{"formula": "tetragonal yttrium manganese silicide YMnSi", "sg": "P4/nmm", "lab value": "a = 3.978, c = 7.152 Å (powder X-ray diffraction)", "xc": "r²SCAN+D3(BJ)", "crystal density [g/cm^3]": 5.221, "average nearest-neighbor distance [angstrom]": 2.599, "a-axis length [angstrom]": 3.888, "c-axis length [angstrom]": 7.233, "⟨d_NN⟩ (Y site, 8-fold coordination) [angstrom]": 3.010}
{"formula": "trigonal indium aluminum antimonide InAl₅Sb₆", "sg": "P3m1", "xc": "r2SCAN", "crystal density [g/cm^3]": 4.468, "average nearest-neighbor distance [angstrom]": 2.690, "a-axis length [angstrom]": 4.396, "c-axis length [angstrom]": 21.77, "⟨d_NN⟩ (Al site, 4-fold coordination) [angstrom]": 2.687}
{"formula": "triclinic ZnMgSi₂SbP₃", "sg": "P1", "xc": "HSE06", "crystal density [g/cm^3]": 3.422, "average nearest-neighbor distance [angstrom]": 2.343, "a-axis length [angstrom]": 5.657, "b [angstrom]": 5.761, "c-axis length [angstrom]": 6.628, "P–neighbour distance averaged over the 4 closest atoms [angstrom]": 2.376}
{"formula": "tetragonal strontium copper silicide SrCuSi", "sg": "I4₁md", "xc": "r2SCAN", "crystal density [g/cm^3]": 4.478, "average nearest-neighbor distance [angstrom]": 2.670, "a-axis length [angstrom]": 4.307, "c-axis length [angstrom]": 14.33, "⟨d_NN⟩ (Si site, 3-fold coordination) [angstrom]": 2.438}
{"formula": "Ba2Zn2As2O", "sg": "I4/mmm", "xc": "PBEsol", "crystal density [g/cm^3]": 5.984, "average nearest-neighbor distance [angstrom]": 2.471, "a-axis length [angstrom]": 4.405, "c-axis length [angstrom]": 16.34, "⟨d_NN⟩ (Zn site, 2-fold coordination) [angstrom]": 2.203}
{"formula": "tetragonal intermetallic Ta₂Ir", "sg": "I4/mcm", "xc": "r2SCAN", "crystal density [g/cm^3]": 17.68, "average nearest-neighbor distance [angstrom]": 2.684, "a-axis length [angstrom]": 6.294, "c-axis length [angstrom]": 5.254, "⟨d_NN⟩ (Ir site, 10-fold coordination) [angstrom]": 2.696}
{"formula": "monoclinic SrOF", "sg": "C2/m", "xc": "r2SCAN", "crystal density [g/cm^3]": 4.324, "average nearest-neighbor distance [angstrom]": 2.158, "a-axis length [angstrom]": 6.798, "b [angstrom]": 4.183, "c-axis length [angstrom]": 6.678, "interaxial angle β in the conventional cell [degrees]": 97.29}
{"formula": "HgTe", "sg": "P42/mnm", "lab value": "HgTe (F-43m): density = 8.079 g/cm³ (single crystal, 290 K)", "xc": "r2SCAN", "crystal density [g/cm^3]": 7.262, "average nearest-neighbor distance [angstrom]": 2.811, "a-axis length [angstrom]": 8.031, "c-axis length [angstrom]": 4.654, "⟨d_NN⟩ (Hg site, 4-fold coordination) [angstrom]": 2.856}